Experimentally, ZrO2 (P42/nmc) has a band gap of 5.8 eV (tetragonal). Experimentally, ZrO2 (tetragonal, P42/nmc) has a smallest direct gap of 5.87 eV (film, nanostructure, 5 nm layers in Al2O3 nanolaminate, Al2O3 absorption subtracted, optical transmission and reflection).
Task: estimate the HSE06 result for ZrO2 (P42/nmc).
Answer: calculated smallest direct gap 5.80 eV and calculated fundamental gap including spin–orbit effects 5.71 eV

Task: estimate the HSE06 result for Mg₃(BO₃)(CO₃)(OH) (P2₁).
Answer: calculated smallest direct gap 7.07 eV, ρ_calc 2.91 g/cc and signed distance to the hull of all other phases (positive above) 33 meV atom⁻¹

Task: estimate the r²SCAN result for YSi₂N₃ (Pnma).
Answer: calculated smallest direct gap 2.28 eV

Q: What does HSEsol give for Cs4Sb2I3Cl9 (P4mm)?
A: The calculated smallest direct gap is 0.81 eV, the calculated fundamental gap including spin–orbit effects is 0.69 eV, the ρ_calc is 3.91 g/cc and the signed distance to the hull of all other phases (positive above) is 33 meV atom⁻¹.

Q: What does r²SCAN give for K₂Ba₂SCl₄ (P2₁/m)?
A: The calculated smallest direct gap is 2.65 eV.

Q: What does HSE06 give for Be₃As₄Se (P4̄m2)?
A: The calculated smallest direct gap is 0.73 eV.

Q: What does r²SCAN+rVV10 give for BiSc₃Te₆ (P2/m)?
A: The calculated smallest direct gap is 0.60 eV.

Task: estimate the HSE06 result for K₈Ag₂MoS₈ (C2).
Answer: calculated smallest direct gap 1.64 eV and calculated fundamental gap including spin–orbit effects 1.57 eV

Task: estimate the HSE06 result for potassium aluminum hydride (KAlH₄) (Pnma).
Answer: calculated smallest direct gap 6.22 eV

Q: What does HSE06 give for BiAuO2 (C2/m)?
A: The calculated smallest direct gap is 0.75 eV.

Task: estimate the HSE06 result for RhPS (Pca21).
Answer: calculated smallest direct gap 2.52 eV

Task: estimate the r²SCAN result for CoSnO3 (R3c).
Answer: calculated smallest direct gap 0.58 eV

Experimentally, InP (F-43m) has a band gap of 1.34 eV (zincblende, 300 K, direct).
Q: What does HSE06 give for zinc-blende InP (F-43m)?
A: The calculated smallest direct gap is 1.42 eV.

Q: What does HSE06 give for downeyite (selenium(IV) oxide)?
A: The calculated smallest direct gap is 5.34 eV.

Q: What does r²SCAN+rVV10 give for ScCrTaO₇ (P2₁/c)?
A: The calculated smallest direct gap is 2.35 eV.

Q: What does r²SCAN+rVV10 give for titanyl nitrate (TiO(NO₃)₂) (C2/c)?
A: The calculated smallest direct gap is 3.09 eV.

Task: estimate the r²SCAN+rVV10 result for La₃CuO₅ (P1̄).
Answer: calculated smallest direct gap 2.45 eV

Task: estimate the HSE06 result for MgOs₂O₆ (P4₂/mnm).
Answer: calculated smallest direct gap 1.54 eV

Task: estimate the HSE06 result for sodium hydroxide (NaOH) (Pbcm).
Answer: calculated smallest direct gap 5.39 eV

Measurements on Al2O3 (α (sapphire), R-3c) find a band gap of 8.8 eV.
Q: What does HSE06 give for aluminum oxide (Al₂O₃) (C2/m)?
A: The calculated smallest direct gap is 7.18 eV.

Q: What does HSE06 give for AgCuFeAlTe₄ (Pmm2)?
A: The calculated smallest direct gap is 0.89 eV and the calculated fundamental gap including spin–orbit effects is 0.82 eV.

As measured, AlN (F-43m) has a smallest direct gap of 5.93 eV (film, spectroscopic ellipsometry).
Q: What does r²SCAN give for AlN (Pa-3)?
A: The calculated smallest direct gap is 2.89 eV.

Q: What does r²SCAN give for PtHfIrO₆ (Pca2₁)?
A: The calculated smallest direct gap is 0.36 eV.

Task: estimate the HSE06 result for SrCaMnGeO₆ (Pc).
Answer: calculated smallest direct gap 2.11 eV and calculated fundamental gap including spin–orbit effects 1.94 eV

Task: estimate the HSE06 result for trirutile Ta₂VO₆.
Answer: calculated smallest direct gap 1.63 eV, ρ_calc 8.11 g/cc and signed distance to the hull of all other phases (positive above) -47 meV atom⁻¹

Q: What does HSE06 give for NiAl₂(P₂S₆)S₂ (C2/m)?
A: The calculated smallest direct gap is 2.31 eV.

Q: What does r²SCAN give for Sr₄O₂(SO₄)S (P1)?
A: The calculated smallest direct gap is 2.52 eV.

Task: estimate the HSE06 result for brown phase BaNd₂CuO₅ (remark: 4f levels left out).
Answer: calculated smallest direct gap 3.85 eV

Task: estimate the r²SCAN result for FeScAl2N4 (Pc).
Answer: calculated smallest direct gap 1.82 eV

Task: estimate the HSE06 result for magnesium dimolybdate (MgMo₂O₇) (P2₁/c).
Answer: calculated smallest direct gap 5.05 eV

Task: estimate the HSE06 result for LiScBeP₂ (P3m1).
Answer: calculated smallest direct gap 1.68 eV

Task: estimate the HSE06 result for ZnAl₄As₄Se (R3m).
Answer: calculated smallest direct gap 2.53 eV